{"formula": "HfTiCN", "sg": "P-6m2", "xc": "PBEsol", "elastic constant C33 [GPa]": 534.2, "elastic constant C44 [GPa]": 63.84, "Poisson's ratio (Hill average)": 0.300, "longitudinal speed of sound in a polycrystal [km/s]": 6.555, "transverse speed of sound in a polycrystal [km/s]": 3.502, "elastic Debye temperature [K]": 527.4, "observed": "HfTiCN (alloy, Fm-3m): Poisson's ratio = 0.21 (sound velocity)"}
{"formula": "Au₄Al₃ intermetallic", "sg": "I4/mmm", "xc": "PBEsol", "elastic constant C33 [GPa]": 264.9, "elastic constant C44 [GPa]": 43.86, "Poisson's ratio (Hill average)": 0.370}
{"formula": "BaB2GeO6", "sg": "R-3", "xc": "PBEsol", "elastic constant C33 [GPa]": 120.5, "elastic constant C44 [GPa]": 34.32, "Poisson's ratio (Hill average)": 0.318, "longitudinal speed of sound in a polycrystal [km/s]": 6.313, "transverse speed of sound in a polycrystal [km/s]": 3.264, "elastic Debye temperature [K]": 479.5}
{"formula": "Ga₃AsSb₂", "sg": "P3m1", "xc": "PBEsol", "elastic constant C33 [GPa]": 114.5, "elastic constant C44 [GPa]": 29.85, "Poisson's ratio (Hill average)": 0.255, "Vickers hardness (empirical estimate) [GPa]": 4.976, "longitudinal speed of sound in a polycrystal [km/s]": 4.271, "transverse speed of sound in a polycrystal [km/s]": 2.450}